First-principles data

GGA-PBEsol predicts that a (110)-oriented PtGaAl4 surface (space group I41/amd) (8.4 Å thick layer) (remark: doubtful) has a density of states within about 0.2 eV of the Fermi level of 0.397 states/eV per atom.
HISS predicts that a (110)-oriented ordered Mg0.5Zn0.5La surface (space group P4/mmm) (5.3 Å thick layer) has a work function of 2.89 eV.
WC predicts that P substituting for Se (next to 1 Rh and 2 Sb) in a sheet of RhSbSe4 (1 in 24) has an electron affinity of 5.36 eV.
HSE06 hybrid DFT predicts that La on the Ba site (La_Ba) in Ba2SrHf2O7 (space group I4/mmm) (sublattice concentration 1/4) (remark: doubtful) has a theoretical widest gap near the Fermi level of 4.304 eV, a net spin moment of the cell of 0.002 μB and a largest spin moment on one atom of 0.031 μB.
optB88-vdW gives Ba2MgF6 (space group P-3m1) (remark: doubtful) an electron effective mass of 0.87 electron masses.
PET-MAD-S 1.6+D3(BJ) (machine-learned potential) gives In2Ga2S3Se (space group Cm) a shear modulus (Hill average) of 18.80 GPa, a Young's modulus (Hill average) of 47.53 GPa and a Poisson's ratio (Hill average) of 0.264.
When YMn2Si2 (I4/mmm) is measured, the ordered moment is 2.4 μB (for Mn, 80 K, neutron powder diffraction). HSE06 hybrid DFT gives YMn2Si2 (space group I4/mmm) a density of states within about 0.4 eV of the Fermi level of 0.263 states/eV per atom, a spin polarisation near the Fermi level of -27.39 % and a largest spin moment on one atom of 4.062 μB.
HSE06 hybrid DFT gives a neutral vanadium-on-Ru antisite defect (14-fold site) in V2MoRu3 (space group P4/mmm) (24-atom supercell, referenced to the pure elements) (remark: doubtful: it includes the strain energy of another functional's geometry) a formation energy of -0.96 eV.
HSEsol gives a (100)-oriented Pb2HfRuO6 surface (space group I4/m) (11.3 Å thick layer) a magnetic moment of 0.20 μB per atom.
GGA-PBEsol predicts that vanadium on the Zr site (site 1 of 2) in ordered ZrIn0.5Al0.5 (space group I-4m2) (sublattice concentration 1/18) has a density of states within about 0.4 eV of the Fermi level of 0.645 states/eV per atom.
BEEF-vdW gives a (110)-oriented Y5Pd4Ga surface (space group P4/mmm) (9.8 Å thick layer) a theoretical band gap of 0.00 eV.
PBEsol+SOC predicts that the (10-10) surface of Fe7Co2 (space group P-3m1) (3.4 Å film) has a density of states within about 0.2 eV of the Fermi level of 0.864 states/eV per atom, a largest spin moment on one atom of 2.845 μB and a largest orbital moment on one atom, in size of 0.080 μB.
r2SCAN meta-GGA gives Fe on the Si site (Fe_Si) in Ru2Si (space group Pnma) (sublattice concentration 1/8) a lattice constant a of 5.231 Å, a lattice constant b of 3.990 Å, a lattice constant c of 7.439 Å, a mean distance from the doped site to its 10 nearest neighbours of 2.531 Å and a change in volume per atom of -0.359 %.
Measurements on undoped BeS (F-43m) find a band gap of 5.5 eV. RS-DDH predicts that Sn substituting for S in zinc-blende BeS (space group F-43m) (1 in 16) has a theoretical widest gap near the Fermi level of 1.405 eV, a theoretical gap between filled and empty levels of 0.000 eV, a net spin moment of the cell of 2 μB and a largest spin moment on one atom of 0.620 μB.
DD-RSH-CAM predicts that a neutral Cs-on-K antisite defect (Cs_K) in Cs2KRhF6 (space group Fm-3m) (40 atoms per supercell) has a theoretical widest gap near the Fermi level of 9.044 eV and a theoretical gap between filled and empty levels of 9.044 eV.
WC predicts that Fe on the Co site (Fe_Co) in LaCoN3 (space group C2/m) (doped with 12.5% iron) has a net spin moment of the cell of 1 μB and a largest spin moment on one atom of 1.044 μB.
GGA-PBEsol predicts that a (110)-oriented HoPdBi surface (space group F-43m) (4.7 Å thick layer) has a work function of 3.69 eV.
vdW-DF3-opt1 gives a (11-20)-oriented Rh2Sn3 surface (space group P63/mmc) (8.3 Å thick layer) a work function of 4.66 eV.
PET-OMat-S (machine-learned potential) predicts that Nb on the Ru site (Nb_Ru) in Ru2B3 (space group P63/mmc) (sublattice concentration 1/16) has a substitution energy of 0.64 eV.
OFR2 gives a neutral N interstitial in CoPtNi2 (space group I-4m2) (32-atom cell, from the pure elements) (remark: doubtful: it includes the strain energy of another functional's geometry) a formation energy of 0.63 eV.
GGA-PBEsol predicts that a neutral Ta-on-Ir antisite defect (Ta_Ir) (next to 10 Ir and 2 Ta) in TaIr7 (space group Fm-3m) (32-atom cell, Ir-rich growth conditions) (remark: doubtful) has a formation energy of 1.61 eV.
r2SCAN meta-GGA gives the (100) surface of Sc6GeTe5 (space group C2/m) (10.0 Å film) a mean distance to the nearest neighbour of 2.748 Å, a distance between the film's outermost nuclei of 9.143 Å and a shortest distance between two atoms of 2.563 Å.
LDA (VWN) gives Sb on the In site (Sb_In) in Pd3In (space group Pm-3m) (sublattice concentration 1/8) a density of states within about 0.4 eV of the Fermi level of 0.726 states/eV per atom.
Measurements on TiPt (Pm-3m) find a volume of 16.26 Å³/atom (diffraction). GGA-PBEsol predicts that TiPt (space group Pnma) has a volume of 15.2 Å³ per atom.
r2SCAN meta-GGA predicts that a neutral Ga-on-Zn antisite defect (Ga_Zn) in Sc4RhZnGa2 (space group R-3m) (32-atom supercell, referenced to the pure elements) has a formation energy of -0.31 eV.
SG4 predicts that ZnAl2SiN4 (space group I-42m) has a volume of 10.3 Å³ per atom.
GGA-PBEsol gives Co substituting for Sc in ScAlO3 perovskite (space group Pnma) (1 in 8) a net spin moment of the cell of 4 μB and a largest spin moment on one atom of 2.795 μB.
r2SCAN meta-GGA gives Pd on the Pt site (Pd_Pt) (site 2 of 4) in Hf2Pt9Zn (space group P4/mmm) (sublattice concentration 1/18) a density of states within about 0.4 eV of the Fermi level of 0.501 states/eV per atom.
DFT-LDA gives a (111) thin film of Mn3Sb (thickness: approx. 9 Å) a density of states within about 0.2 eV of the Fermi level of 1.271 states/eV per atom, a spin polarisation near the Fermi level of 7.04 % and a largest spin moment on one atom of 2.041 μB.
r2SCAN meta-GGA predicts that Sn on the Tl site (Sn_Tl) in Cu2TlInS4 (space group I-4) (sublattice concentration 1/4) (remark: doubtful) has a net spin moment of the cell of 0.472 μB and a largest spin moment on one atom of 0.073 μB.
r2SCAN meta-GGA gives Fe on the Co site (Fe_Co) (next to 6 Co, 2 Ge and 3 Si) in Co7Ge3Si (space group P3m1) (sublattice concentration 1/21) (remark: doubtful: the cells may differ in a second way, such as a distortion that only some of them made, so their differences needn't come from the stated change) a density of states within about 0.4 eV of the Fermi level of 0.687 states/eV per atom and a spin polarisation near the Fermi level of -35.52 %.
rVV10 gives a two-dimensional crystal of In2Ga2Se5Te (space group Cm) (2-layer slab) (remark: doubtful) a work function of 5.83 eV.